DFT results

- TaPd2Cu in Pmmn, (001) surface: PET-MAD E$_{ads}$(H$_{2}$O, molecular) (MLIP energies and geometries) -0.67 eV
- HfCdO$_{3}$ in Pnma, #62, (010) surface plane: DFT (r2SCAN) E$_{surf}$ 1.27 J/m^2
- Td-IrNbTe$_{4}$: r2SCAN+rVV10 density 8.24 g/cm3, formation energy ΔE$_{cp}$ relative to the most competing phases -25 meV/atom, atomization energy per atom 4.49 eV/atom, density of states at the Fermi level 0.17 per eV per atom
- AlAu$_{15}$Ag$_{40}$ in P1, #1: DFT-PBEsol mean atomic volume 16.7 Å3/atom
- HfTiRu2 in P4/mmm, (212) surface: DFT (r2SCAN) WF 3.57 eV
- NiB$_{4}$ in R-3m, #166, (11-23) surface plane, spin-restricted: r2SCAN+rVV10 E$_{surf}$ 2.49 J/m^2
- Bi$_{3}$RbO$_{4}$I$_{2}$ in Amm2, #38: hybrid DFT (HSE06) theoretical minimum direct band gap 3.03 eV, theoretical band gap in the presence of spin-orbit coupling 2.01 eV
- AlErGeO$_{5}$ in Pbam, #55: DFT (r2SCAN) degree of elongation of the equilibrium particle shape 1.09, flatness of the Wulff polyhedron 1.09, surface area fraction of the dominant form on the equilibrium crystal shape 31 %, area-weighted mean surface energy from the Wulff construction 1.54 J/m^2, energy of formation of a 5 nm nanocrystal -2.914 eV/atom, Wadell sphericity of the Wulff polyhedron 0.947
- WTi$_{3}$ in P2$_{1}$/m, #11, (20-3) surface plane: DFT (r2SCAN) WF 3.39 eV
- Mo4Cr3 in I4/mmm: DFT (r2SCAN) net magnetization 0.00 μB per atom
- ferroelectric orthorhombic HfO$_{2}$, Na at an interstitial site: r2SCAN, against HSE06's band edges depth of the donor charge transition level from the CBM 0.89 eV, acceptor ionisation energy (E$_{A}$ − E$_{V}$) 5.20 eV, ionization energy of the deepest defect level, measured from the nearer band edge 0.89 eV
- NiYSi$_{2}$ in Cmcm, #63, (001) surface plane, spin-restricted: DFT (r2SCAN) E$_{surf}$ 1.47 J/m^2
- V$_{3}$YO$_{9}$ in C2/c, #15: hybrid DFT (HSE06) theoretical minimum direct band gap 4.31 eV
- PtCs$_{2}$Se$_{2}$ in Immm, #71: r2SCAN+rVV10 density 6.52 g/cm3, formation energy ΔE$_{cp}$ relative to the most competing phases -72 meV/atom, atomization energy per atom 3.70 eV/atom
- Ga2GeTe2 in P3m1: r2SCAN+D4 bulk modulus K 28 GPa
- Cu$_{4}$Er$_{3}$Ge$_{4}$ in Immm, #71: DFT (r2SCAN) mean atomic volume 17.0 Å3/atom; vs measured: volume 17.19 Å³/atom (diffraction)
- In$_{32}$P$_{31}$F in P-43m, #215, (110) surface plane: r2SCAN+rVV10 E$_{surf}$ 0.79 J/m^2
- KNi3Ge2 in P63/mmc: a learned potential, harmonic, on a structure that the potential relaxed and DFT didn't MLIP-predicted lowest ω$_{opt}$(Γ) (< 0 if imaginary) 31 cm-1, highest zone-centre mode wavenumber from an ML force field neglecting LO/TO splitting 283 cm-1, lowest cell-doubling zone-boundary phonon frequency (MLIP, imaginary modes shown as negative) 21 cm-1, most negative phonon frequency (MLIP, 0 if no imaginary modes) 0 cm-1, maximum phonon frequency (machine-learning potential) 295 cm-1, average phonon frequency from a machine-learning interatomic potential 164 cm-1
- monazite-type SrSeO$_{4}$, start: r²SCAN: GW (G0W0 from r2SCAN) theoretical energy band gap 7.39 eV
- ordered Hf$_{0.75}$Zr$_{0.25}$O$_{2}$ in P-1, #2: DFT (r2SCAN) elastic shear modulus 100 GPa, E-modulus 258 GPa
- AlPd$_{4}$Si in Pnma, #62, (100) surface plane: DFT (r2SCAN) WF 4.56 eV
- ε-TaN in P-62m, #189, dilute Al impurity: DFT (r2SCAN) N-site substitutional solution enthalpy of Al 6.87 eV, heat of solution of aluminum on the nitrogen sublattice at the solubility limit 7.80 eV, Al_N defect relaxation volume ΔV$_{rel}$ 14.3 Å³
- Bi3S4 in R-3m: r2SCAN+rVV10 net magnetization 0.00 μB per atom
- BeZrB in P6$_{3}$/mmc, #194: DFT (r2SCAN) ΔE$_{f}$ -0.63 eV/atom
- NiAl2 in I4/mmm, (213) surface, no spin: DFT (r2SCAN) WF 4.30 eV
- TiUNa$_{2}$O$_{6}$ in R3, #146: HSEsol mean atomic volume 13.1 Å3/atom
- NaKO in P4/nmm, #129: EOM-CCSD mean F-center absorption energy (EOM-CCSD) 3.74 eV, EOM-CCSD excitation energy of the lowest F-center sub-band 3.63 eV, F-center band splitting (EOM-CCSD) 0.16 eV
- Bi$_{2}$CaSe$_{4}$ in R-3m, #166, (0001) surface plane: the study of adsorption in HSE06 (starting from r2SCAN's structures) HSE06-calculated oxygen adsorption energy ΔE_O 2.54 eV, HSE06-calculated sulfur adsorption energy ΔE_S 1.27 eV, difference in adsorption energies (O minus S) at the HSE06 level 1.27 eV
- TiF in Fm-3m, #225: DFT (r2SCAN) largest atomic magnetic moment 1.61 μ_B, magnetization 0.00 T, magnitude of the spin polarisation P at the Fermi energy 0.00 %, energy gain of the FM state over the most stable alternative spin configuration -221.5 meV per magnetic atom
- CdBaSb$_{2}$ in Pnma, #62: HSE06 with spin-orbit coupling offset of the lowest direct bandgap above the fundamental bandgap (HSE06 hybrid functional with spin–orbit interaction) 0.06 eV, HSE06 band gap reduction due to spin-orbit coupling -0.11 eV
- Rh$_{2}$Se$_{9}$Cl$_{6}$ in I4$_{1}$/a, #88: r2SCAN+rVV10 mean atomic volume 25.8 Å3/atom; vs measured: volume 25.97 Å³/atom (297 K, diffraction)
- In2Se2S in I41md, (110) surface: RPBE (remark: relaxed again to a volume 13% larger than its try's) E$_{ads}$(H) from RPBE 0.37 eV